DFT results

compound & space group & system & method & remark & result & measured \\
\hline
BN & P-6m2 & -1% uniaxial strain along [11-20] & GW (G0W0 from PBE) & - & theoretical band-gap energy 5.8 eV & unstrained BN (P-6m2): optical gap 6.04 eV (deep-UV cryogenic micro-photoluminescence of the exciton) \\
Li3CaMnP3 & No. 148 & - & PET-OMat-S (machine-learned potential) & - & lowest optical phonon frequency at Γ (imaginary shown as negative) 118.0 cm-1 & - \\
Ni2Al5 & No. 166 & - & LDA & - & a-axis lattice constant 2.791 Å; c-axis length 42.33 Å; density 4.402 g/cm³; mean nearest-neighbour distance 2.473 Å; minimum first-shell distance around Ni 2.415 Å; d_max from Ni to its first coordination shell 2.431 Å & - \\
HfSnS4 & No. 74 & -2.25% biaxial strain in the (010) plane, other dimensions held & PBE0@PBE & - & theoretical smallest direct gap 1.558 eV & - \\
L12 NiAu3 & Pm-3m & - & SevenNet-l3i5 (machine-learned potential) & - & VRH shear modulus G 28.36 GPa; VRH Young's modulus 80.68 GPa; second-order elastic constant C11 195.0 GPa; second-order elastic constant C12 162.2 GPa; second-order elastic constant C44 40.96 GPa; ν (Hill average) 0.422 & - \\
ScGa2AlN4 & No. 99 & - & GGA-PBE & doubtful & electron effective mass 0.27 m₀ & - \\
Hf2ZrVSe8 & No. 164 & - & r²SCAN & - & D(E) averaged from about 0.4 eV below to about 0.4 eV above E_F 0.255 states/eV per atom; degree of spin polarisation around E_F 59.51 %; highest spin magnetic moment among all atomic sites 1.423 μB & - \\
RbCa4AsO3 & No. 187 & -1.6% uniaxial strain along [0001] & r²SCAN & - & atomic volume 24 Å³/atom & - \\
ordered CdSe0.5Te0.5 & No. 160 & - & GGA-PBE & - & relative total energy (P-3m1 phase taken as zero) -106.8 meV per atom & - \\
EuScNi4B4 & No. 99 & - & PBE+U & - & atomic volume 12 Å³/atom & - \\
cubic CaZrO3 & Pm-3m & at 1.5 GPa & GGA-PBEsol & - & electron effective mass 0.50 m₀ & - \\
BST50 (BaSrTi2O6) & No. 123 & on the lattice of BaSrHf2O6 & GGA-PBE & doubtful & electron effective mass 0.68 m₀ & - \\
Sr2AlBiO6 & Fm-3m & - & LDA & doubtful: the gap is so narrow that the bands may be crossed or inverted & theoretical smallest direct gap 0.058 eV & - \\
iron monoantimonide (FeSb) & No. 63 & -0.8% biaxial strain in the (001) plane & GGA-PBEsol & - & d_max from Fe to its first coordination shell 2.586 Å; ε_zz (z normal to the (001) plane) 0.606 % & - \\
TaSbO5 & Amm2 & - & GGA-PBEsol & - & atomic volume 14 Å³/atom & - \\
SrCaNb2O6 & No. 225 & - & r²SCAN & - & atomic volume 13 Å³/atom & - \\
ordered In0.5Ga0.5S & No. 164 & -1.5% biaxial strain in the (0001) plane & PBE+D3(BJ) & - & ε_zz (z normal to the (0001) plane) 0.863 % & - \\
Pb2GeSi & C2/m & - & r²SCAN & - & ΔH_f 0.3 eV per atom & - \\
Ge3SSeTe & No. 8 & - & PET-MAD-S 1.6 (machine-learned potential) & - & VRH shear modulus G 19.03 GPa; VRH Young's modulus 46.47 GPa; ν (Hill average) 0.221; longitudinal acoustic velocity (polycrystalline average) 3.213 km/s; speed of sound (shear waves, polycrystal) 1.923 km/s; Debye temperature from elastic constants 218.0 K & - \\
InScAl2O6 & No. 14 & - & GGA-PBE & - & mean bond length between the In site and its 4 nearest neighbours 2.130 Å & - \\
GeSnPCl & R3m & - & GGA-PBEsol & - & theoretical band-gap energy 0.0 eV & - \\
In4TeSe2S & No. 8 & - & GGA-PBEsol & - & ΔH_f -0.4 eV per atom & - \\
HfTa2NbO8 & No. 44 & - & rev-vdW-DF2 & - & D(E) averaged from about 0.4 eV below to about 0.4 eV above E_F 0.360 states/eV per atom & - \\
ordered NbS1.75Se0.25 & No. 8 & - & PBE+D3(BJ) & doubtful & D(E) averaged from about 0.4 eV below to about 0.4 eV above E_F 0.669 states/eV per atom & - \\